{"compound": "Bi12SiO20", "space_group": "I23", "method": "vdW-DF-cx", "bulk modulus B [GPa]": 66, "experiment": "bulk modulus = 63 GPa (powder, synchrotron X-ray diffraction under pressure)"}
{"compound": "hausmannite (Mn₃O₄)", "method": "vdW-DF2, Reuss's bound, as under hydrostatic pressure", "bulk modulus B [GPa]": 105, "experiment": "bulk modulus = 132.6 GPa (synchrotron X-ray diffraction to 7.2 GPa)"}